At the DD-PBE0+SOC level, kesterite-type copper zinc germanium sulfide (+3% biaxial strain in the (100) plane, other dimensions held) shows a calculated E_g^dir of 1.423 eV. Experimentally, unstrained Cu2ZnGeS4 (I-4) has a band gap of 2.11 eV (10 K, optical transmission). At the MACE-MPA-0 (machine-learned potential) level, VRu3 (Pm-3m, cubic) shows a speed of sound (longitudinal, polycrystalline) of 6.221 km s⁻¹, a S-wave velocity of the polycrystalline material of 3.250 km s⁻¹ and a Debye temperature Θ_D from the average sound velocity of 451.3 K. At the LDA level, ScIr3 (Pm-3m, cubic) (on the lattice of TiIr3) shows a softest optical mode frequency at q = 0 (negative if unstable) of 145.4 1/cm. At the r²SCAN+rVV10 level, Cs4AuCuAs2 (C2/m, monoclinic) (+0.75% uniaxial strain along [100]) shows a total energy per atom referenced to zero strain of 0.125 meV/atom and a longitudinal stress in uniaxial tension (+) or compression (−) of 0.153 GPa. At the LDA level, Cs2NaInBr3Cl3 (Fmm2, orthorhombic) shows a conduction-band effective mass of 0.35 mₑ. At the LDA level, K2SnHfTe2Se2 (P2/m) (remark: doubtful: the gap is so narrow that the bands may be crossed or inverted) shows a calculated bandgap of 0.07 eV. At the GW (G0W0@HSE06) level, CsTlIn2Cl4 (P2/m, monoclinic) shows a calculated bandgap of 3.97 eV. According to HSE06+D3, Al2Te5 (Cmc2_1, orthorhombic) has a softest optical mode frequency at q = 0 (negative if unstable) of 11.60 1/cm.